Computed values

Task: estimate the HSE06@PBE result for SnGeSTe in R3m, no. 160.
Answer: theoretical direct band gap 0.563 eV

Task: estimate the HSE06@PBE result for paraelectric lithium niobate ((0001)-plane biaxial strain: +1.5%, cell clamped out of plane).
Answer: theoretical direct band gap 4.460 eV
In experiments on unstrained LiNbO3 (R3c), the smallest direct gap is 4.12 eV (optical absorption).

Task: estimate the LDA result for In4TeSeS2 in Pm, no. 6 ((001) plane strained biaxially by -2.25%) (remark: doubtful: the gap is so narrow that the bands may be crossed or inverted).
Answer: theoretical direct band gap 1.140 eV

Task: estimate the r2SCAN result for TiZr2O6 in C222, no. 21.
Answer: theoretical direct band gap 4.804 eV

Q: What does HSE06@PBE give for PbSb2O6-type strontium metaantimonate in P-31m, no. 162 ((0001) plane strained biaxially by +3%)?
A: The theoretical direct band gap is 4.018 eV.

Task: estimate the HSEsol result for BST50 (BaSrTi2O6) in R3m, no. 160 ((0001) plane strained biaxially by +2%).
Answer: theoretical direct band gap 3.638 eV
When BaSrTi2O6 (alloy, Pm-3m) is measured, the smallest direct gap is 3.96 eV (film, optical transmittance).

Task: estimate the PBE result for Rb2TlScCl6 in Fm-3m, no. 225.
Answer: theoretical direct band gap 3.436 eV

Task: estimate the PBE result for Zn3Ga2O6 in R3m, no. 160 ((0001)-plane biaxial strain: +2%, cell clamped out of plane).
Answer: theoretical direct band gap 0.779 eV

Task: estimate the HSE06@PBE result for rhombohedral GaLaO3 in R-3c, no. 167.
Answer: theoretical direct band gap 4.984 eV
When GaLaO3 (orthorhombic perovskite, Pnma) is measured, the band gap is 4.4 eV.

Q: What does HSE06@PBE give for 2H-silicon carbide (initially wurtzite)?
A: The theoretical direct band gap is 5.041 eV.
When SiC (3C, F-43m) is measured, the smallest direct gap is 5.8 eV (X5v-X1c critical point transition, assigned with band calculation, reflectivity).

Task: estimate the PBEsol result for Al3ScN4 in P-43m, no. 215 (uniaxial [110] strain of +1.6%).
Answer: theoretical direct band gap 3.513 eV

Q: What does HSE06@PBE give for zinc-blende tin carbide in F-43m, no. 216?
A: The theoretical direct band gap is 1.466 eV.

Q: What does PBEsol give for ZrSi5N8 in R-3m, no. 166?
A: The theoretical direct band gap is 1.483 eV.

Q: What does SCAN give for Ta2NbVO10 in Pm, no. 6 (uniaxial [001] strain of -1.5%)?
A: The theoretical direct band gap is 1.963 eV.

Task: estimate the HSE06@PBE result for gamma-tin nitride.
Answer: theoretical direct band gap 1.548 eV
Experiment gives Sn3N4 (Fd-3m) a band gap of 1.55 eV (γ, spinel).

Task: estimate the vdW-DF-cx result for orthorhombic ZnSiN2 in Pna21.
Answer: theoretical direct band gap 3.639 eV

Task: estimate the HSE06 result for tin dioxide (SnO2) in P3_221, no. 154.
Answer: theoretical direct band gap 3.447 eV
Experiment gives SnO2 (P42/mnm) a band gap of 3.5 eV (n-type electrode).

Q: What does B3LYP give for Ba3TiO5 in I4/mcm, no. 140 ((110) plane strained biaxially by +1%)?
A: The theoretical direct band gap is 4.431 eV.

Task: estimate the HSE06@PBE result for Na5LiF6 in C2/m, no. 12 (uniaxial [100] strain of -1%).
Answer: theoretical direct band gap 8.501 eV

Q: What does PBEsol give for cadmium diarsenide (CdAs2) in I4_122, no. 98 ((001)-plane biaxial strain: +3%, cell clamped out of plane) (remark: doubtful: the gap is so narrow that the bands may be crossed or inverted)?
A: The theoretical direct band gap is 0.715 eV.

Q: What does PBE+D3(BJ) give for ScB5N6 in R32, no. 155 (keeping the AlB5N6 lattice)?
A: The theoretical direct band gap is 2.110 eV.

Q: What does HSE06@PBE give for cubic CsPbBr3 in Pm-3m (+0.75% biaxial strain in the (001) plane)?
A: The theoretical direct band gap is 1.931 eV.

Q: What does PBEsol give for B20 RuGe in P213 (-1% uniaxial strain along [110]) (remark: doubtful: the gap is so narrow that the bands may be crossed or inverted)?
A: The theoretical direct band gap is 0.234 eV.
Experiment gives unstrained RuGe (B20 cubic, P213) a band gap of 0.15 eV (ceramic, electrical resistivity).

Task: estimate the PBEsol result for InAlPAs in Pmm2, no. 25 (at 0.5 gigapascals).
Answer: theoretical direct band gap 1.080 eV